DFT results

With r2SCAN, we obtain for Zn substituting for Cu (Zn_Cu) in Cu4IrTa (F-43m) (1/16 substitution) an a of 6.723 Å, an average distance from the impurity site to the 6 nearest atoms of 2.382 Å and a volume change per atom of 0.521 %.
Calculations on Fe substituting for Si (Fe_Si) in ZnSiO3 ilmenite (1/8 substitution) with r2SCAN yield an a of 4.783 Å and a c-axis length of 13.76 Å.
Calculations on In substituting for Cr (In_Cr) in MnCrO4 (Cmcm) (1/6 substitution) with r2SCAN (remark: not the ground state) yield an a of 5.629 Å and an average distance from the impurity site to the 4 nearest atoms of 2.024 Å.
Calculations on Ti substituting for Sc (Ti_Sc) (7-fold site) in Ir3Sc4 (R-3m) (1/16 substitution) with r2SCAN yield an a of 4.499 Å, a c-axis length of 22.09 Å, an average distance from the impurity site to the 7 nearest atoms of 2.685 Å and a volume change per atom of -0.819 %.
With r2SCAN, we obtain for Sc substituting for Ti (Sc_Ti) (11-fold site) in Ti2Si3 (Fmmm) (1/12 substitution) an a of 6.904 Å, a cell parameter along the b axis of 7.120 Å, a c-axis length of 12.05 Å, an average distance from the impurity site to the 11 nearest atoms of 2.836 Å and a volume change per atom of 1.223 %.
Calculations on ScInS2 (P63/mmc) with r2SCAN yield an a of 3.739 Å and a c-axis length of 14.89 Å.
Calculations on Mg2ZrPt3 (P4/mmm) with r2SCAN yield an a of 3.077 Å and a c-axis length of 10.43 Å.
With r2SCAN, we obtain for ilmenite-type SnZnO3 (R-3) an a of 5.313 Å and a c-axis length of 14.06 Å. Experimentally, SnZnO3 (R-3) has a = 5.284, c = 14.091 Å (ilmenite, powder X-ray diffraction).
With r2SCAN, we obtain for Zn substituting for Al (Zn_Al) (site 1 of 3) in Al5GaAs6 (C222) (1/10 substitution) an a of 5.649 Å, a cell parameter along the b axis of 17.14 Å, a c-axis length of 5.658 Å, an average distance from the impurity site to the 4 nearest atoms of 2.458 Å and a volume change per atom of -0.162 %.
With PBEsol, we obtain for DyRuAsO (P4/nmm) an a of 3.991 Å, a c-axis length of 8.004 Å, a mass density of 9.237 g/cc, an average nearest-neighbor distance of 2.328 Å and a shortest interatomic contact of 2.248 Å. Measurements on it find a = 4.022 Å.
With r2SCAN+D3(BJ), we obtain for Ge substituting for Se (Ge_Se) (6-fold site) in Sb2Se2Te (R3m) (1/14 substitution) an a of 4.099 Å, a c-axis length of 29.44 Å, an average distance from the impurity site to the 6 nearest atoms of 2.869 Å and a volume change per atom of -1.051 %.
Calculations on Ga substituting for Cu (Ga_Cu) in NiAs-type CuSn (P63/mmc) (1/16 substitution) with r2SCAN yield an a of 4.178 Å, a c-axis length of 5.003 Å, an average distance from the impurity site to the 8 nearest atoms of 2.744 Å and a volume change per atom of 1.668 %.
Calculations on TiZrHf2Se8 (P3m1) with r2SCAN+D3(BJ) yield an a of 3.715 Å and a c-axis length of 24.57 Å.
Calculations on Bi substituting for Te (next to 1 Au and 2 Ga) in AuGa5Te8 (P-42m) (12.5% Bi) with r2SCAN yield an a of 5.929 Å, a c-axis length of 12.43 Å, an average distance from the impurity site to the 3 nearest atoms of 2.762 Å and a volume change per atom of 0.139 %.
Calculations on AlIrZrMg (F-43m) with r2SCAN yield an a of 6.420 Å.
Calculations on Lu2TiO5 (P21/m) with r2SCAN yield an a of 4.000 Å, a cell parameter along the b axis of 10.31 Å and a c-axis length of 5.737 Å.
Calculations on Sb substituting for P (Sb_P) in BSi2P (I-42d) (1/16 substitution) with r2SCAN yield an a of 4.990 Å, a c-axis length of 9.899 Å, an average distance from the impurity site to the 4 nearest atoms of 2.482 Å and a volume change per atom of 1.316 %.
Calculations on SbBrCl3 (P1) with r2SCAN+D3(BJ) yield an a of 6.808 Å, a cell parameter along the b axis of 6.867 Å and a c-axis length of 7.628 Å.
Calculations on Br substituting for B (Br_B) in tetragonal Cr2B (1/8 substitution) with r2SCAN yield an a of 5.192 Å, a c-axis length of 4.318 Å, an average distance from the impurity site to the 10 nearest atoms of 2.345 Å and a volume change per atom of 5.079 %.
Calculations on Ti substituting for Ta in half-Heusler TaCoSn (F-43m) (1 in 8) with r2SCAN yield an a of 5.921 Å, an average distance from the impurity site to the 4 nearest atoms of 2.591 Å and a volume change per atom of -0.047 %.
With r2SCAN, we obtain for Zn substituting for Cu (Zn_Cu) in Cu2Ti4O (Fd-3m) (1/8 substitution) an a of 11.41 Å, an average distance from the impurity site to the 12 nearest atoms of 2.723 Å and a volume change per atom of 0.479 %.
Calculations on Mn substituting for Co (Mn_Co) (site 1 of 2) in Co2Ca3O6 (R-3c) (1/8 substitution) with HSE06 yield an a of 9.072 Å, a c-axis length of 10.37 Å, an average distance from the impurity site to the 6 nearest atoms of 1.932 Å and a volume change per atom of 0.492 %.
Calculations on Cd3Ag3Mg2 (P-6m2) with r2SCAN yield an a of 6.028 Å and a c-axis length of 4.811 Å.
Calculations on Pt3Ge4 (C2/m) with PBEsol yield an a of 6.883 Å, a cell parameter along the b axis of 3.989 Å, a c-axis length of 9.194 Å, a mass density of 11.90 g/cc, an average nearest-neighbor distance of 2.538 Å and an average distance d_avg from Pt to the 8 nearest atoms of 2.617 Å.
Calculations on Heusler InAg2Sc with r2SCAN yield an a of 6.739 Å. As measured, InAg2Sc (Fm-3m) has a = 6.72 Å.
With PBEsol, we obtain for NiPtCoFe3 (P4mm) an a of 2.646 Å, a c-axis length of 10.09 Å, a mass density of 11.29 g/cc, an average nearest-neighbor distance of 2.473 Å and a shortest interatomic contact of 2.391 Å.
Calculations on Sb substituting for Se (Sb_Se) (site 1 of 3) in Mo2Nb2S5Se3 (P1) (1/6 substitution) with r2SCAN+D3(BJ) yield an a of 3.292 Å, a cell parameter along the b axis of 5.709 Å, a c-axis length of 13.04 Å, an average distance from the impurity site to the 3 nearest atoms of 2.825 Å and a volume change per atom of 0.695 %.
With PBEsol, we obtain for Zr substituting for Co (Zr_Co) in D019 Co3Mo (1/18 substitution) an a of 5.102 Å, a c-axis length of 4.105 Å, an average distance from the impurity site to the 12 nearest atoms of 2.626 Å and a volume change per atom of 4.231 %.
With HSE06, we obtain for Ag substituting for Pd (Ag_Pd) in PdF4 (I41md) (1/8 substitution) an a of 6.620 Å, a c-axis length of 6.040 Å, an average distance from the impurity site to the 6 nearest atoms of 1.998 Å and a volume change per atom of 1.139 %.
Calculations on As substituting for Se in MgZn3SeTe3 (R3m) (1 in 4) with r2SCAN yield an a of 4.289 Å, a c-axis length of 42.25 Å, an average distance from the impurity site to the 4 nearest atoms of 2.498 Å and a volume change per atom of -0.029 %.
Calculations on Ge substituting for Ga (Ge_Ga) (site 2 of 2) in Al3Ga4Sb7 (R3) (1/8 substitution) with r2SCAN yield an a of 11.55 Å, a c-axis length of 10.68 Å, an average distance from the impurity site to the 4 nearest atoms of 2.725 Å and a volume change per atom of 0.977 %.
Calculations on NaAu3HfTe4 (P-43m) with r2SCAN yield an a of 6.535 Å.